According to GW (G₀W₀@r2SCAN), B$_2$CS (space group I$\bar{4}$2d, tetragonal) has a calculated direct gap E$_g$^dir of 2.50 eV, a Z$_{VBM}$ of 0.81 and a quasi-particle pole strength at the conduction band bottom of 0.83.
According to r2SCAN+rVV10, C10H14Cu2I2N4Se2 (space group P21/c) has a m$_{dh}$* of 12 m_0, an effective density of states in the valence band at room temperature of 1e+21 per cm³ and a VB1–VB2 splitting of 0.00 eV.
According to r2SCAN+rVV10, CaYbSbI (space group R3m, rhombohedral) has a worst-axis ρ$_{0λ}$ of 415 ×10⁻¹⁶ Ω m².
According to r2SCAN, CoRuP4 (space group P2/m) has a CIE L* of 72, a CIE 1976 a* coordinate of 0.00, a CIELAB b* of -2 and a chroma (C*$_{ab}$) of 2.
At the r2SCAN+U+rVV10 level, Tl2MnI2Br2 (space group C2/m) shows an effective mass of electrons of 0.71 m_0.
At the r2SCAN level, TaCo$_5$ (space group Cmmm, orthorhombic) shows a CIE L* of 82, a CIE 1976 a* coordinate of 0.00, a CIELAB b* of -1 and a chroma (C*$_{ab}$) of 1.
At the r2SCAN+rVV10 level, C$_{16}$H$_{16}$ (space group P$\bar{4}$n2, tetragonal) shows an atomic volume of 8.2 Å³/atom. In experiments on C16H16 (P-4n2), the volume is 8.43 Å³/atom (35 K, diffraction).
At the r2SCAN level, NbNiP$_2$ (space group P6$_3$/mmc, hexagonal) shows an interband ε$_2$ at 0.5 eV of 18, an interband ε$_2$ at 0.75 eV of 24, an interband ε$_2$ at 1 eV of 18, an interband ε$_2$ at 1.25 eV of 18, an interband ε$_2$ at 1.5 eV of 19 and an interband ε$_2$ at 2 eV of 18.
According to r2SCAN shifted to the HSE06 gap, BiAmV$_2$O$_8$ (space group I$\bar{4}$m2, tetragonal) has a photon energy at which the direct absorption coefficient reaches 1 μm⁻¹ of 3.36 eV, a calculated blueshift of the absorption onset from the bandgap of 0.11 eV, a photon energy at which the direct absorption coefficient reaches 10 μm⁻¹ of 4.96 eV, a 589 nm absorption coefficient due to k-conserving transitions of 0.00 per μm and a η$_{max}$ of an ideal 0.5 μm thick solar cell (direct transitions only) of 1.0 %.
At the r2SCAN level, Rb$_3$ZnH$_5$ (space group I4/mcm, tetragonal) shows a mean net atomic charge of Rb from Bader analysis of 0.80 e, a mean net atomic charge of Zn from Bader analysis of 0.59 e and a mean net atomic charge of H from Bader analysis of -0.60 e.
According to HSE06, CsYP2Se7 (space group C2) has a calculated band gap of 2.14 eV.
According to r2SCAN+U, CaLaCrTaO6 (space group Pc) has an atomic volume of 12.9 Å³/atom.
According to r2SCAN+rVV10 shifted to the HSE06 gap, RbZnIF$_2$ (space group Cmcm, orthorhombic) has a photon energy at which the direct absorption coefficient reaches 1 μm⁻¹ of 4.52 eV, a calculated blueshift of the absorption onset from the bandgap of 0.18 eV, a photon energy at which the direct absorption coefficient reaches 10 μm⁻¹ of 6.05 eV, a 589 nm absorption coefficient due to k-conserving transitions of 0.00 per μm and a η$_{max}$ of an ideal 0.5 μm thick solar cell (direct transitions only) of 0.0 %.
According to r2SCAN, Ba8InAl2 (space group Immm) has an EFG tensor eigenvalue V$_{zz}$ for In of -3.12 ×10²¹ V/m², a η of the EFG at In of 0.24, a magnitude of C$_Q$(In) of 58.2 MHz, a highest-frequency In NQR line of 9.65 MHz, an EFG tensor eigenvalue V$_{zz}$ for Al of 0.93 ×10²¹ V/m² and a η of the EFG at Al of 0.74.
At the r2SCAN level, Ba$_4$Rh$_3$O$_{10}$ (space group P2$_1$/c, monoclinic) shows a d ln M/d ln V of 0.13 and an incompressibility K of 101 GPa.
At the r2SCAN level, LaPd$_2$InGa$_2$ (space group P$\bar{3}$m1, trigonal) shows an EFG tensor eigenvalue V$_{zz}$ for Ga of 2.64 ×10²¹ V/m², a η of the EFG at Ga of 0.00, a magnitude of C$_Q$(Ga) of 10.9 MHz and a highest-frequency Ga NQR line of 5.47 MHz.
According to r2SCAN, HfZrO (space group P3m1, trigonal) has a single-crystal elastic constant C11 of 323 GPa, a single-crystal elastic constant C12 of 98.5 GPa, a single-crystal elastic constant C13 of 119 GPa, a single-crystal elastic constant C33 of 302 GPa, a single-crystal elastic constant C44 of 111 GPa and a single-crystal elastic constant C14 of -29.6 GPa.
At the r2SCAN level, the 119Sn Mössbauer spectrum of Zr4CuSnC2 (space group P-6m2) shows a chemical isomer shift of tin relative to SnO$_2$ or CaSnO$_3$ of 2.07 mm/s, a Sn Mössbauer ΔE$_Q$ of 2.57 mm/s, an EFG tensor eigenvalue V$_{zz}$ for Sn of -31.0 ×10²¹ V/m² and a η of the EFG at Sn of 0.00.
According to r2SCAN, CaY$_2$Ge$_4$O$_{12}$ (space group Cmme, orthorhombic) has a VB1–VB2 splitting of 0.00 eV.
At the r2SCAN+rVV10 level, Y$_6$BiTe$_5$ (space group C2/m, monoclinic) shows a minimum Y–Te interatomic distance of 3.07 Å and a minimum Y–Bi interatomic distance of 3.08 Å.
At the r2SCAN level, YSbO4 (space group I41/a) shows an electron effective mass in the ab plane of 0.43 m_0 and a m$_e$* along c of 0.49 m_0.
At the r2SCAN level, La$_2$NiIr$_4$Sb$_3$ (space group P$\bar{4}$m2, tetragonal) shows a DOS(E$_F$) (with SOC) of 0.39 per eV per atom.
According to HSE06, AgAu$_4$Ga (space group Imma, orthorhombic) has a calculated band gap of 0.00 eV.
According to r2SCAN, Mg$_2$PtSn$_2$ (space group P$\bar{1}$, triclinic) has a B$_0$ of 57 GPa.